Q: What does r2SCAN meta-GGA give for tetragonal Ga₂RuZn (space group P4/mmm, no. 123) (remark: doubtful: it relaxed to a cell whose proportions differ from the given one's by over 8%)?
A: The Debye temperature (elastic) is 331.5 K.

Task: estimate the DFT (PBEsol) result for orthorhombic Cu₂GeSSe₂ (space group Cmc2₁, no. 36) (under biaxial strain of +1.2% in the (010) plane).
Answer: minimum optical phonon frequency ω_min at the Γ point (imaginary modes negative) 52.65 cm^-1

Task: estimate the WC result for SrBaO4 (space group C2/m).
Answer: ΔH_f -2.1 eV/atom

Q: What does DFT-LDA give for orthorhombic BiK₃Se₄ (space group Cmmm, no. 65)?
A: The V/N is 29 Å³/atom.

Q: What does DFT (PBEsol) give for hexagonal Ni₂Sn₃ (space group P6₃/mmc, no. 194)?
A: The ΔH_f is -0.3 eV/atom.

Q: What does r2SCAN+SOC give for HfTiNbN3 (space group I4mm)?
A: The DOS within ~0.2 eV of E_F is 0.339 states/eV per atom.

Task: estimate the r2SCAN+rVV10 result for cubic CuNi₇ (space group Fm3̄m, no. 225).
Answer: calculated band gap E_g 0.0 eV

Task: estimate the HLE16 result for monoclinic Br₂O₂Sr₂Zn (space group C2/m, no. 12).
Answer: one-third of the trace of the high-frequency dielectric tensor 2.973 and long-wavelength refractive index n_∞ averaged over polarisation directions 1.724

Task: estimate the PET-OMat-S (machine-learned potential) result for tetragonal Ge₂LaPdSn (space group I4mm, no. 107).
Answer: Hill shear modulus 25.08 GPa, Hill-averaged Young's modulus 67.95 GPa, elastic constant C11 107.2 GPa, elastic constant C12 66.16 GPa, elastic constant C13 57.47 GPa and elastic constant C33 126.3 GPa

Q: What does HSE06 hybrid DFT give for trigonal C₂Ga₂NbZr₃ (space group P3m1, no. 156) (fixed Zr₃NbAl₂C₂ cell)?
A: The DOS within ~0.2 eV of E_F is 0.247 states/eV per atom.

Q: What does HSE06 hybrid DFT give for tetragonal Co₃HfSc₂ (space group P4/mmm, no. 123)?
A: The DOS within ~0.4 eV of E_F is 0.368 states/eV per atom, the near-E_F spin polarization is 16.12 % and the largest on-site spin moment is 1.506 μB.

Task: estimate the DFT (PBEsol) result for tetragonal LaLiS₂ (space group I4₁/amd, no. 141) (fixed LiYS₂ cell).
Answer: calculated band gap E_g 1.4 eV

Task: estimate the SOGGA11 result for tetragonal BaCuSn₃ (space group I4mm, no. 107) (remark: doubtful).
Answer: DOS within ~0.4 eV of E_F 0.268 states/eV per atom

Q: What does HSE06 hybrid DFT give for monoclinic ordered Cd₀.₇₅Zn₀.₂₅S₀.₇₅Te₀.₂₅ (space group Pm, no. 6) (under biaxial strain of -1% in the (010) plane)?
A: The calculated lowest direct bandgap is 1.805 eV, the strain energy is 1.401 meV atom⁻¹ and the avg. in-plane stress (+ = tension) is -0.848 GPa.

Task: estimate the r2SCAN meta-GGA result for tetragonal Ge₂Hf₂NbTi (space group P4̄m2, no. 115).
Answer: phonon-limited basal-plane resistivity at 300 K 25.96 μΩ cm, ρ_c (phonon-limited, 300 K) 39.79 μΩ cm, λ 0.345 and electron mean free path λ (300 K) 5.628 nm

Q: What does DFT (PBEsol) give for orthorhombic ordered Zr₀.₇₅Ti₀.₂₅TaSi (space group Amm2, no. 38) (remark: doubtful: it relaxed to a cell whose proportions differ from the given one's by over 8%)?
A: The ΔH_f is -0.7 eV/atom.

Task: estimate the PET-MAD-S 1.6 (machine-learned potential) result for monoclinic Cd₄Mg₂SSe₄Te (space group C2/m, no. 12) (remark: doubtful: the cell and its end members may not have kept one structure).
Answer: formation energy referenced to the Immm phases of MgCd₂SSe₂ and MgCd₂TeSe₂ 3.671 meV atom⁻¹

Q: What does r2SCAN meta-GGA give for Pt7Ni (space group Fm-3m) (+2% biaxial strain in the (001) plane, other dimensions held) (remark: doubtful)?
A: The magnetic moment per atom is 0.5 μB/atom.

Task: estimate the r2SCAN+D3(BJ) result for trigonal AlS₃Si (space group P3̄1m, no. 162).
Answer: minimum optical phonon frequency ω_min at the Γ point (imaginary modes negative) 152.3 cm^-1

Task: estimate the PET-OMAD-S (machine-learned potential) result for tetragonal Hf₂Mg₂Zr (space group I4/mmm, no. 139).
Answer: ΔH_f 0.0 eV/atom

Task: estimate the DFT-LDA result for Rb2SeCl6 (space group Fm-3m).
Answer: V/N 24 Å³/atom
When it is measured, the volume is 27.59 Å³/atom (diffraction).

Task: estimate the SevenNet-0 (machine-learned potential) result for In2SnSTe2 (space group P3m1) (on the lattice of In2GeSTe2).
Answer: minimum optical phonon frequency ω_min at the Γ point (imaginary modes negative) 30.70 cm^-1

Q: What does PET-OMAD-S (machine-learned potential) give for rhombohedral ordered Mg₀.₂Hg₀.₈Se₀.₂Te₀.₈ (space group R3m, no. 160)?
A: The ΔH_f is -0.3 eV/atom.

Task: estimate the MS-B86bl result for tetragonal CuMo₂Ni₃Ti₆ (space group I4mm, no. 107) (remark: doubtful: it includes the strain energy of another functional's geometry).
Answer: formation energy referenced to the P4/mmm phases of Ti₃MoCu₂ and Ti₃MoNi₂ 3.504 meV atom⁻¹